First-principles data

formula  symmetry  system  experiment  theory  mean atomic volume [Å³/atom]
Rb<sub>2</sub>WOCl<sub>5</sub>  I4mm, No. 107  +1.5% uniaxial strain along [001]  -  r2SCAN  27
MoRh2  P63/mmc  -  -  HSE06  14
CdAgRhH<sub>6</sub>  F-43m, No. 216  -  -  MS2  9
TaTi<sub>2</sub>SiC<sub>4</sub>  P3m1, No. 156  -0.8% uniaxial strain along [0001]  -  LDA  12
silicon(IV) sulfide  P3<sub>2</sub>21, No. 154  -  SiS2 (I-42d): volume = 21.34 Å³/atom (diffraction)  r²SCAN+D3(BJ)-ATM  21
RhCu<sub>2</sub>Al<sub>3</sub>  P4/mmm, No. 123  -  -  r²SCAN-L  13
nickel(II) niobate  C2/m, No. 12  -  NiNb2O6 (Pbcn): volume = 11.09 Å³/atom (diffraction)  r2SCAN  12
YFI<sub>2</sub>  P6<sub>3</sub>/mmc, No. 194  -3% biaxial strain in the (11-20) plane  -  vdW-DF  29
Ti<sub>3</sub>MoSi<sub>2</sub>  Fmm2, No. 42  -1% uniaxial strain along [010]  -  r²SCAN+SOC  15
Hf4RhAg  P4/mmm  -  -  PBEsol  19
Ta2TiVSi4  Pmm2  -  -  HSE06  15
RaAlO6I  P312  -  -  PBEsol  15
LaCu<sub>4</sub>Pd  F-43m, No. 216  -  -  PBEsol  15
Zn2SnSe4  I-4  at 1.5 GPa  -  r2SCAN  25
CrMn2Ni  Fm-3m  +2.4% biaxial strain in the (001) plane  -  r2SCAN  14
YPdP  P6<sub>3</sub>/mmc, No. 194  +1% biaxial strain in the (0001) plane  -  HSE06  19